Simulation summary

[PET-MAD-S 1.6 (machine-learned potential)] wurtzite Si₀.₅Ge₀.₅: mean atomic volume = 21.4 Å^3/atom
[rVV10] 2H-WTe₂ (space group P6₃/mmc): mean atomic volume = 26.6 Å^3/atom
[DFT (r2SCAN)] BaPdZn₂ (space group R3m): mean atomic volume = 24.3 Å^3/atom
[DFT-PBEsol] Mg4YAg (space group Pmma): mean atomic volume = 22.8 Å^3/atom
[SevenNet-0 (machine-learned potential)] KOsF₆ (space group R3̄m): mean atomic volume = 16.3 Å^3/atom; vs observed: KOsF6 (R-3): volume = 15.14 Å³/atom (diffraction)
[DFT-PBEsol] Sc₅CN₄ (space group I4/m): mean atomic volume = 11.4 Å^3/atom
[SevenNet-l3i5 (machine-learned potential)] δ-WN: mean atomic volume = 10.4 Å^3/atom; vs observed: volume = 10.23 Å³/atom (diffraction)
[DFT (r2SCAN)] Ca₃InO (space group P6₃/mmc): mean atomic volume = 23.9 Å^3/atom
[DFT-PBEsol] Zr₆IrSe₂ (space group P6̄2m): mean atomic volume = 19.4 Å^3/atom
[MACE-MPA-0 (machine-learned potential)] ordered ZnS₀.₂₅Se₀.₅Te₀.₂₅ (space group Amm2): mean atomic volume = 24.2 Å^3/atom
[DFT-PBEsol] U₂CrN₃ (space group Immm): mean atomic volume = 12.1 Å^3/atom
[MEAM (force field)] Pt₈Al (space group I4/mmm): mean atomic volume = 14.8 Å^3/atom
[hybrid DFT (HSE06)] CaB2C2 (space group I4/mcm): mean atomic volume = 10.6 Å^3/atom
[DFT-PBEsol] ordered PdPtSi₀.₂₅Ge₀.₇₅ (space group I4mm): mean atomic volume = 15.4 Å^3/atom
[MACE-MPA-0 (machine-learned potential)] Hf₄GaC₂Te (space group Amm2): mean atomic volume = 16.9 Å^3/atom
[SCAN+rVV10] Pd3Pb (space group R-3m): mean atomic volume = 16.5 Å^3/atom; vs observed: Pd3Pb (Pm-3m): volume = 16.16 Å³/atom (diffraction)
[DFT-PBEsol] Fr3KBr2Cl2 (space group Cmmm): mean atomic volume = 43.1 Å^3/atom
[DFT (r2SCAN)] GaB₂P₂Sb (space group P3m1): mean atomic volume = 16.7 Å^3/atom
[MACE-MPA-0 (machine-learned potential)] PdNi₂Sn₄ (space group P1̄): mean atomic volume = 19.3 Å^3/atom
[optB88-vdW] YClBr₂ (space group C2/m): mean atomic volume = 31.4 Å^3/atom
[DFT-PBEsol] dreyerite (BiVO₄): mean atomic volume = 14.2 Å^3/atom; vs observed: volume = 14.63 Å³/atom (diffraction)
[DFT-PBEsol] Ti₂Au₃ (space group P4/nmm): mean atomic volume = 16.4 Å^3/atom
[hybrid DFT (HSE06)] ordered Hf₀.₅Zr₀.₂₅Ti₀.₂₅PdGe₂ (space group I4mm): mean atomic volume = 16.7 Å^3/atom
[SevenNet-0 (machine-learned potential)] MoCo₃ (space group Pmmn): mean atomic volume = 11.6 Å^3/atom; vs observed: MoCo3 (P63/mmc): volume = 11.69 Å³/atom (diffraction)
[r²SCAN-L] CaPt₂Au₄ (space group I4/mmm): mean atomic volume = 19.0 Å^3/atom
[DFT-PBEsol] Pt₂Co₅Cu (space group Cmmm): mean atomic volume = 11.8 Å^3/atom
[EAM (force field)] NiAg₂Cu₄ (space group I4mm) (remark: doubtful: it relaxed to a cell whose proportions differ from the given one's by over 8%): mean atomic volume = 13.6 Å^3/atom
[DFT-PBEsol] Zr₄Pd₂BiSb₅ (space group I4̄2m): mean atomic volume = 22.1 Å^3/atom
[DFT (r2SCAN)] KLaCdF₆ (space group P6̄): mean atomic volume = 14.1 Å^3/atom
[BKS (force field)] stishovite (SiO₂): mean atomic volume = 7.6 Å^3/atom; vs observed: volume = 7.76 Å³/atom (diffraction)
[MACE-MPA-0+D3(BJ) (machine-learned potential)] Y₄Cu₄O₄Se₃S (space group I4mm): mean atomic volume = 15.8 Å^3/atom
[DFT-PBEsol] ordered Hf₀.₂₅Zr₀.₇₅IrNi (space group Cm): mean atomic volume = 15.5 Å^3/atom